In the lab, Ba2In2Se5 (Pbca) shows a volume of 30.57 Å³/atom (diffraction). When Ba₂In₂Se₅ (space group Pbca) is calculated with r2SCAN+rVV10, the atomic volume is 30.7 A^3/atom.
When BaAlBO₄ (space group Cm) is calculated with DFT (r2SCAN), the atomic volume is 13.6 A^3/atom.
In experiments on MnMoO4 (C2/m), the volume is 14.23 Å³/atom (diffraction). We ran hybrid DFT (HSE06) on α-MnMoO4 (space group C2/m) and found that its atomic volume is 14.4 A^3/atom.
We ran DFT (r2SCAN) on W3Al2Si4 (space group C2) and found that its atomic volume is 13.9 A^3/atom.